Computed values

## tetragonal W3TcSi8 in #123
r²SCAN results
volume: 13.3 Å³/atom

## Cd2ZnTeSe2 in P3m1
r2SCAN+rVV10 results
formation energy: -0.67 eV/atom

## orthorhombic LaAl3C3 in #62
r²SCAN results
shear modulus: 120 GPa
Young's modulus: 283 GPa

## orthorhombic NiIr2Sn6 in #71
r²SCAN results
bulk modulus: 116 GPa

## orthorhombic LiRh4In5 in #65, (511)-oriented surface
r2SCAN+rVV10 results
work function: 4.40 eV

## cubic K2Sn2O3 in #199
r²SCAN results
density: 4.13 g/cm³
energy above competing phases: -54 meV/atom
cohesive energy: 3.98 eV/atom
observed: K2Sn2O3 (rhombohedral, R-3m): density = 3.98 g/cm³

## MgTiGe3O9 in R-3
r²SCAN results
formation energy: -2.28 eV/atom

## hexagonal GdGa2 in #191
r²SCAN results
formation energy: -0.74 eV/atom
observed: formation enthalpy = -218.4 kJ/mol (high-temperature direct synthesis calorimetry)

## hexagonal TiW2C3 in #194
r²SCAN results
volume: 10.2 Å³/atom

## rhombohedral LiInC2 in #166
r²SCAN results
formation energy: -0.11 eV/atom

## ZrFeSi2 in Pbam
r²SCAN results
density: 5.82 g/cm³
energy above competing phases: 38 meV/atom
cohesive energy: 5.53 eV/atom
states at Fermi level: 0.47 per eV per atom

## Ti3Pt in Pm-3n, (111) surface
r²SCAN results
work function: 3.59 eV